Li2WO4 in Fd-3m, no. 227 by r2SCANh → mean atomic volume 10.7 Å³/atom [experimental value: Li2WO4 (C2/c): volume = 10.36 Å³/atom (diffraction)]
S2O2Cl5 in R3, no. 146 by r2SCAN+D4 → magnetic moment 0.00 μB/atom